First-principles data

| Crystal | Symmetry | Case | measured | Method | Result |
|---|---|---|---|---|---|
| tetragonal B1 F5 Pd1 | P4/n, no. 85 | - | - | r2SCAN+rVV10 | volume 12.1 Å³/atom |
| hexagonal O8 Si1 Sn6 | P6₃mc, no. 186 | - | volume 18.77 Å³/atom (diffraction) | r2SCAN meta-GGA | volume 18.4 Å³/atom |
| Y₂CdS₄ thiospinel | - | (100)-oriented surface | - | r2SCAN+rVV10 | semilocal electron affinity 4.42 eV; semilocal ionisation energy 5.96 eV |
| cubic Co4 Mg1 Tb1 | F4̄3m, no. 216 | - | - | r2SCAN meta-GGA | volume 14.4 Å³/atom |